First-principles data

Crystal  Symmetry  Case  lab value  Functional  Result
Mo4S3Te5  Cm  -2.25% uniaxial strain along [100]  -  rev-vdW-DF2  average volume per atom 22 Å³/atom
ordered GeS₀.₄Te₀.₆  I4/mmm  -  -  PET-MAD-S 1.6 (machine-learned potential)  lowest ω_opt(Γ) (< 0 if imaginary) -148.0 cm-1
Zn₅S₃SeTe  Imm2  ε_biax = -0.5% in the (001) plane  -  PET-OMAD-S (machine-learned potential)  average volume per atom 21 Å³/atom
NbPCl  P-6m2  at 3 GPa  -  PBE+D3(BJ)  unit cell dimension a 3.214 Å; unit cell dimension c 23.48 Å; theoretical density 5.038 g cm⁻³; mean nearest-neighbour (NN) spacing 2.483 Å; shortest Nb–X distance (X in the first shell) 2.422 Å; maximum first-shell bond length around niobium 2.529 Å
ZnSiO₃  R32  -  -  SevenNet-0 (machine-learned potential)  elastic tensor component C44 67.68 GPa
Fe2O3  R-3c  +2% uniaxial strain along [11-20]  unstrained Fe2O3 (R-3c): volume 10.09 Å³/atom (diffraction)  CHGNet 0.3.0 (machine-learned potential)  average volume per atom 11 Å³/atom
ordered Ge₀.₇₅Si₀.₂₅O₂  P2/m  ε_biax = +2.4% in the (010) plane  -  rigid-ion Morse (force field)  strain energy 14.36 meV per atom; average in-plane stress (tensile positive) 9.812 GPa
HfZrTiN₃  P3m1  ε_biax = +2.4% in the (0001) plane  -  r2SCAN  average volume per atom 11 Å³/atom
Mg2SeTe  R3m  -  -  MACE-MPA-0 (machine-learned potential)  average volume per atom 31 Å³/atom
SrInSn  P6₃/mmc  -  -  MACE-MPA-0 (machine-learned potential)  bulk modulus K 35 GPa
HfWN₂  P-6m2  at 7.5 GPa  -  LAK  DOS near E_F (about ±0.2 eV) 0.155 states/eV per atom
Nb₂Ti₆Si₇Ge  Pmmm  +1.5% shear deformation between [100] and [010]  -  PET-MAD-S 1.6 (machine-learned potential)  strain energy 0.572 meV per atom; τ_shear 0.796 GPa